Formula & Symmetry & System & Functional & Result & experimental value \\
\hline
sodium zinc oxide (Na$_{6}$ZnO$_{4}$) & P6$_{3}$mc, No. 186 & (10$\bar{1}$0) facet & DFT-r2SCAN & ionization potential (IP) 2.68 eV & - \\
WMoSe$_{2}$S$_{2}$ & P$\bar{6}$m2, No. 187 & (0001) facet & r²SCAN+rVV10 & surface energy per unit area 0.19 J/m^2 & - \\
SrTa2Si4O14 & Pc & - & DD-RSH-CAM with spin-orbit coupling & computed bandgap 8.00 eV & - \\
Zr$_{3}$C$_{2}$Bi & P6$_{3}$/mmc, No. 194 & spin-orbit: if heavy & the Boltzmann equation for a metal (r²SCAN, scaled by Ziman's formula, with PBEsol's spin-orbit correction) & Ziman resistivity ρ$_{e}$-ph at T = 77 K (r²SCAN plus SOC correction, if any) 3.89 uOhm cm & - \\
CaSO$_{4}$ (calcium sulfate) & Pnma, No. 62 & - & DFT-HSE06 & computed minimum direct band gap 8.14 eV & - \\
CaLa$_{2}$Ga$_{4}$As$_{4}$O$_{2}$ & P$\bar{3}$m1, No. 164 & temperature: 300 & Boltzmann equation in PET-MAD, on a structure that the potential relaxed and DFT didn't & coherence (tunnelling) conductivity normalised to total κ$_{L}$ at 300 K (BTE, MLIP force constants) 2.84 %; proportion of heat-carrying phonon scattering due to 4-phonon interactions at 300 K (Peierls-Boltzmann equation, machine-learning force field) 4.6 %; MLIP-BTE mean free path Λ$_{50}$ at 50% thermal conductivity accumulation at 300 K 35.1 nm; κ$_{lat}$ (a axis, 300 K, MLIP-BTE) 7.92 W m-1 K-1; lattice contribution to the thermal conductivity along b at 300 K (Boltzmann transport, ML interatomic potential) 7.92 W m-1 K-1; lattice thermal conductivity along the c axis at 300 K (BTE, MLIP) 4.54 W m-1 K-1 & - \\
TiRhPt$_{6}$BeSi & Imm2, No. 44 & - & DFT-r2SCAN & E$_{form}$ -0.79 eV per atom & - \\
BaMg$_{2}$Si$_{2}$O$_{7}$ & Cmcm, No. 63 & - & DFT-r2SCAN & D$_{calc}$ 3.49 g/cm³; energy relative to competing phases 11 meV atom⁻¹; atomisation energy per atom 6.03 eV per atom & - \\
barium gallium antimonide (BaGa$_{2}$Sb$_{2}$) & Pnma, No. 62 & - & HSE06+D3 & computed bandgap 0.00 eV & BaGa2Sb2 (orthorhombic, Pnma): band gap 0.35 eV (approximate) \\
Li-Pt-Cu compound LiPt$_{2}$Cu$_{2}$ & R$\bar{3}$m, No. 166 & - & phonons alone in r²SCAN, at 300 K & electron mean free path λ at 300 K (r2SCAN) 22.8 nm & - \\
barium tin telluride (Ba$_{3}$SnTe) & Pnma, No. 62 & - & DFT-r2SCAN & mean atomic volume 49.2 A^3/atom & - \\
MgSeO$_{4}$ (magnesium selenate) & Imma, No. 74 & - & DFT-HSE06 & E$_{form}$ -1.43 eV per atom & MgSeO4 (phase not stated): formation enthalpy -968.51 kJ/mol (298 K) \\
CaPo (calcium polonide) & P6$_{3}$/mmc, No. 194 & temperature: 900, bands: hse06, carriers: electrons, doping: 19 & r²SCAN's bands fitted to HSE06's (with spin-orbit coupling) & HSE06+SOC band gap of the bands used 1.27 eV & - \\
Ti2GaN & P63/mmc & - & DFT-r2SCAN & transport spin polarisation P$_{t}$ (negative for minority spin) 0.00 %; smallest principal plasma frequency 3.77 eV; largest principal plasma frequency 3.84 eV; resistivity–MFP product 15.3 10⁻¹⁶ Ω m²; ρλ figure of merit along the optimum axis 13.9 10⁻¹⁶ Ω m²; worst-axis ρλ product 16.1 10⁻¹⁶ Ω m² & - \\
garnet Li$_{3}$La$_{3}$Te$_{2}$O$_{12}$ & - & - & DFT-HSE06 & computed minimum direct band gap 5.11 eV; computed E$_{g}$ (with SOC) 5.12 eV; D$_{calc}$ 5.70 g/cm³; energy relative to competing phases -32 meV atom⁻¹ & - \\
CuGa$_{3}$As$_{2}$Te$_{2}$ & P$\bar{4}$m2, No. 115 & - & r²SCAN+rVV10 & magnetic moment per atom 0.00 Bohr magnetons per atom & - \\
MgBeSiO$_{4}$ & P2$_{1}$/c, No. 14 & no spin & DFT-r2SCAN & D$_{calc}$ 3.05 g/cm³; atomisation energy per atom 5.91 eV per atom & - \\
AgGaGeSe$_{4}$ & I$\bar{4}$, No. 82 & - & r²SCAN+rVV10 & E$_{form}$ -0.40 eV per atom & - \\
LaY2C6 & C2/m & - & DFT-r2SCAN & Fermi velocity (RMS average) 8.53 10⁵ m/s; plasma energy along the a direction 6.55 eV; plasma frequency ω$_{p}$ along b 5.52 eV; Drude plasma frequency for E ∥ c 6.09 eV & - \\
VSe (vanadium monoselenide) & P6$_{3}$/mmc, No. 194 & - & r²SCAN, by a search for non-collinear orders & net magnetic moment (non-collinear calculation) 0.00 μB per formula unit & - \\
lithium bismuth sulfide (LiBi$_{3}$S$_{5}$) & C2/m, No. 12 & - & r²SCAN+rVV10 & K$_{0}$ 47 GPa & - \\
Bi$_{3}$Mg$_{6}$InAl$_{2}$Te$_{6}$ & P31m, No. 157 & - & r²SCAN+rVV10 & modulus of elasticity in shear 16 GPa; E 42 GPa & - \\
bismuth gallium oxide (Bi$_{2}$GaO$_{5}$) & Cmc2$_{1}$, No. 36 & - & r²SCAN+rVV10 & E$_{form}$ -1.43 eV per atom & - \\
Ca2HfO4 & Pbam & (111) surface & DFT-r2SCAN & ionization potential (IP) 4.93 eV & - \\
ordered BiBr$_{2.5}$Cl$_{0.5}$ & Pm, No. 6 & - & r²SCAN+rVV10 & E$_{form}$ -0.79 eV per atom & - \\
Sn2Ge3SiO12 & Cmm2 & - & DFT-HSE06 & computed bandgap 3.53 eV & - \\
cadmium manganese vanadium oxide (CdMnVO$_{5}$) & Pbam, No. 55 & - & DFT-r2SCAN & magnetic moment per atom 0.00 Bohr magnetons per atom & - \\
ordered MgTe$_{0.8}$Se$_{0.2}$ & P3m1, No. 156 & - & AMSET (on r²SCAN's bands) & μ$_{e}$ in the photodiode 77.7 cm² V⁻¹ s⁻¹; hole drift mobility in the photodiode 27.5 cm² V⁻¹ s⁻¹ & - \\
platinum telluride (Pt$_{5}$Te$_{6}$) & P$\bar{3}$1c, No. 163 & (11$\bar{2}$4) facet & r²SCAN+D4 & workfunction 4.80 eV & - \\
ordered Ga$_{0.5}$Al$_{0.5}$I$_{2}$ & P2$_{1}$2$_{1}$2$_{1}$, No. 19 & - & DFT-r2SCAN & E$_{form}$ -0.65 eV per atom & - \\
Cd2P2Se6 & R-3 & - & rev-vdW-DF2 & D$_{calc}$ 5.11 g/cm³; energy relative to competing phases -47 meV atom⁻¹ & density 5.2 g/cm³ (rhombohedral, calculated from X-ray cell) \\
ZrSiSe (zirconium silicon selenide) & P4/nmm, No. 129 & - & r²SCAN+rVV10 & mean atomic volume 18.5 A^3/atom & volume 18.30 Å³/atom (diffraction) \\